1. Al2Mg2Ba2Li2GeSiN8 in C2: r²SCAN magnetization M 0.00 Bohr magnetons per atom
2. SrLaSc3RuSn2 in P4/mmm: r²SCAN modulus of rigidity (G) 38 GPa, E-modulus 95 GPa
3. Ba2Ca2Cu2Ga2O6SeS in Pmma: HSE06+D3 ΔH_f -2.18 eV per atom
4. Na22Sb7S31 in P2, (010) surface: r²SCAN specific surface energy 0.24 J/m²
5. MoVO5 in P4/n: HSE calculated E_g^dir 3.08 eV, calculated electronic band gap E_g with SOC included 3.06 eV [measured: optical gap = 0.9 eV (direct allowed plot, lower of two edges, photoacoustic spectroscopy), band gap = 1.6 eV (photoacoustic spectroscopy)]
6. Ta7Fe8MnLa8Ca8O48 in P1: r2SCAN+U (remark: the magnetic order is undecided) largest atomic magnetic moment 3.91 Bohr magnetons, spontaneous magnetization 0.02 T, energy by which FM order is favored over the best competing order -22 meV per magnetic atom
7. Ga2NiW3C in Fd-3m: r²SCAN crystal density 14.21 g/cm^3, energy above the convex hull of competing phases 118 meV/atom, cohesive energy per atom 6.07 eV per atom, D(E_F) 0.50 per eV per atom
8. Mo4LaPb3O15N in P1: r2SCAN+rVV10 ΔH_f -2.13 eV per atom
9. Nd2Ni2In in I41/amd: r²SCAN B_0 75 GPa
10. Re2Ta2Cu2O11Te2 in I4/mmm: r²SCAN atomic volume 16.5 Å³ per atom
11. Sb2Te3 in Pmma: r2SCAN+D4 energy above the convex hull of competing phases 34 meV/atom, D(E_F) 0.17 per eV per atom
12. Ag4Pd5Y in Cmmm: r²SCAN ΔH_f -0.39 eV per atom
13. RbKU2O6 in Fm-3m: HSE calculated E_g^dir 3.77 eV
14. ZnCdO2 in I-42d, (102) surface plane: r²SCAN specific surface energy 1.01 J/m²
15. BeTa in Cmcm, (130) surface plane: r²SCAN specific surface energy 3.01 J/m²
16. Hf2ThO6 in C2/m: HSE calculated VBM–CBM gap 6.67 eV
17. InHfPt2 in Fm-3m, (211) surface plane: GGA-PBEsol WF 4.21 eV
18. Au4Ge5P3 in P1, (100) surface plane, slab: large: RPBE energy of hydrogen adsorption with the revised Perdew–Burke–Ernzerhof (RPBE) functional -0.66 eV, energy of chlorine adsorption with the revised Perdew–Burke–Ernzerhof (RPBE) functional -0.92 eV, hydrogen adsorption energy minus chlorine adsorption energy calculated with the RPBE functional 0.26 eV
19. Sb4B3N3 in P321: r²SCAN ΔH_f -0.79 eV per atom
20. CdLa2As2P2 in P2_1: r²SCAN crystal density 5.70 g/cm^3, energy above the convex hull of competing phases 54 meV/atom, cohesive energy per atom 4.15 eV per atom
21. Ruddlesden-Popper PbBa2O4: r²SCAN crystal density 7.29 g/cm^3, energy above the convex hull of competing phases -23 meV/atom, cohesive energy per atom 4.82 eV per atom [measured: density = 7.34 g/cm³ (tetragonal)]
22. Mg5Ca3F16 in P2_1/c: r2SCAN+rVV10 B_0 72 GPa
23. MnNi15O16 in Immm: r2SCAN+U largest atomic magnetic moment 4.14 Bohr magnetons, spontaneous magnetization 0.00 T, energy by which FM order is favored over the best competing order -105 meV per magnetic atom
24. Zn4Ag3F12 in Im-3: r²SCAN (remark: the magnetic order is undecided) magnetization M 0.05 Bohr magnetons per atom
25. Ir3Co2 in R-3m, (0001) surface plane: r²SCAN specific surface energy 1.83 J/m²
26. Al2Cu2Si5Se6S4 in C2: r2SCAN+rVV10 atomic volume 23.2 Å³ per atom
27. CoCeSi2 in Cmcm: r²SCAN ΔH_f -0.73 eV per atom
28. InLi3GeSe5 in Pna2_1: HSE calculated E_g^dir 2.77 eV, calculated electronic band gap E_g with SOC included 2.67 eV
29. Al4Be3N6 in P6_3/mmc: HSE ΔH_f -1.26 eV per atom
30. Ga2Cu9Pt2IrNi2 in P2/m, (21-2) surface plane: r²SCAN CH4 adsorption energy ΔE_ads in the molecular state from r2SCAN -0.07 eV
31. AlAsO4 in P-42_1m: r²SCAN B_0 237 GPa [measured: AlAsO4 (low-quartz type, P3121): bulk modulus = 36 GPa (single crystal, single-crystal X-ray diffraction in diamond-anvil cell)]
32. TaLiO2 in R-3m: HSE calculated VBM–CBM gap 2.70 eV